Crystal; Symmetry; Case; experiment; Functional; Remark; Result
Ba4Cu2Au; P-1; ordered variant in P-1; -; HSE; doubtful: it includes the strain energy of another functional's geometry; heat of formation -0.17 eV per atom
lead(II,IV) oxide (Pb3O4); Pbam; P = 3 GPa; -; DFT-LDA; -; hole conductivity effective mass (directional harmonic mean) 0.438 m_0
Ti2MoNi; P4/mmm; -; -; EAM (force field); without LO-TO splitting; highest optical phonon frequency at Γ 256 1/cm
MgPd3Cu2; P-3m1; +4.5% biaxial strain in the (10-10) plane; -; r2SCAN-L; -; atomic volume 14.8 Å³ per atom
TiCo2Ge; P4_2/mmc; -; TiCo2Ge (Fm-3m): formation enthalpy = -237 kJ/mol (give or take 0.039, at 298 K, by direct synthesis calorimetry); GGA-PBEsol; -; heat of formation -0.38 eV per atom
NbW3Co8; P-4m2; -; -; SevenNet-l3i5 (machine-learned potential); -; "elastic tensor component C44 56.79 GPa; Poisson's ratio (Hill) 0.366; longitudinal wave velocity of the polycrystalline aggregate 5.566 km/s; S-wave velocity of the polycrystalline material 2.557 km/s; θD^el 371.8 K"
Hg2MgTe3; P-3m1; -; -; r²SCAN; -; "theoretical density 8.012 g/cm³; average nearest-neighbor distance ⟨dNN⟩ 3.007 Å; unit cell dimension a 4.288 Å; lattice parameter c 10.52 Å; average of the 6 shortest interatomic distances from the Mg site 2.982 Å"
SrLi2Au2Al2; R-3m; -; -; GGA-PBEsol; without LO-TO splitting; highest optical phonon frequency at Γ 361 1/cm
CdCu4S5; I-4; -; -; MACE-MPA-0 (machine-learned potential); -; heat of formation -0.25 eV per atom
MgTiO3; R32; R32 order with 75% unlike pairs; -; rigid-ion Morse (force field); -; E − E(R-3 order, 25% unlike pairs) 7.098 meV/atom
ZrCu4Cd; F-43m; -; -; DFT-LDA; -; electronic density of states near the Fermi level (within about 0.2 eV) 0.208 states/eV per atom
AuGaBrI3; P1; -; -; PET-OMat-S+D3(BJ) (machine-learned potential); without LO-TO splitting; highest optical phonon frequency at Γ 256 1/cm
C28H26Ge2; P-1; -; -; DFT-LDA; -; calculated Eg (direct) 0.982 eV
BiSbSe2Te; P3m1; -; -; r2SCAN+D3(BJ); -; "hole conductivity effective mass (directional harmonic mean) 0.648 m_0; G_VRH 16.07 GPa; isotropic Young's modulus in the Voigt–Reuss–Hill (VRH) scheme 41.40 GPa; elastic tensor component C11 76.16 GPa; elastic tensor component C12 24.70 GPa"
YNi2C2; Fddd; -; -; GGA-PBEsol; -; electronic density of states near the Fermi level (within about 0.2 eV) 0.463 states/eV per atom
Ga7N6Sb; R3m; -; -; GGA-PBEsol; -; electronic density of states near the Fermi level (within about 0.4 eV) 0.086 states/eV per atom
W2MoReSe8; Imm2; biaxial ε∥ = +1%, (010) plane; -; vdW-DF3-opt1; -; electronic density of states near the Fermi level (within about 0.4 eV) 0.254 states/eV per atom
RhPd3Cu4; I4/mmm; -; -; GGA-PBEsol; -; lowest zone-center optical phonon frequency (negative if imaginary) 89.66 1/cm
ScMnPt4; F-43m; -; -; r²SCAN; -; heat of formation -0.74 eV per atom
ordered SnS0.5Te0.5; Amm2; -; -; RPA@r2SCAN; -; heat of formation -0.34 eV per atom
CaIrGa6; P4/mmm; -; -; r²SCAN; -; atomic volume 18.7 Å³ per atom
Mo3C2; Cmcm; -; -; SevenNet-0 (machine-learned potential); -; atomic volume 11.5 Å³ per atom
HfAl2F8; C2/m; -1% biaxial strain in the (010) plane; -; HSE; -; "unit cell dimension a 8.331 Å; cell length b 6.860 Å; lattice parameter c 5.124 Å; theoretical density 4.360 g/cm³; average nearest-neighbor distance ⟨dNN⟩ 1.915 Å; minimum first-shell distance around Hf 1.986 Å"
germanium carbide (GeC); P6_3/mmc; -; -; HSE; -; calculated Eg (direct) 1.200 eV
KZnN3O6; R3; -; -; GGA-PBEsol; -; static dielectric constant κ 8.3
SnPtSe4; C2/m; -; -; r2SCAN+rVV10; doubtful: two programs disagree under rev-vdW-DF2; unit cell dimension a 11.83 Å
ZnRhF6; R-3; -; -; DFT-LDA; -; "electronic density of states near the Fermi level (within about 0.2 eV) 0.837 states/eV per atom; spin polarisation near the Fermi level -90.78 %; largest single-site spin moment (m_max) 0.682 μB"
BaYSe2Cl; P4/mmm; -; -; r²SCAN; -; θD^el 250.3 K
W4Ru5Ag; C2/m; -; -; AM05; -; calculated band gap Eg 0.00 eV
AgPAsN; I2_12_12_1; -; -; r²SCAN; doubtful; heat of formation 0.03 eV per atom
ordered Mg0.5Zn0.5O; Pmmn; -; -; r²SCAN; -; atomic volume 9.5 Å³ per atom
fluorosilane (SiH3F); P2_1/c; -; -; HSE06+D3; -; "theoretical density 1.220 g/cm³; average nearest-neighbor distance ⟨dNN⟩ 1.504 Å; unit cell dimension a 4.548 Å; cell length b 7.799 Å; lattice parameter c 8.559 Å; angle between the a and c axes of the conventional cell 116.0 °"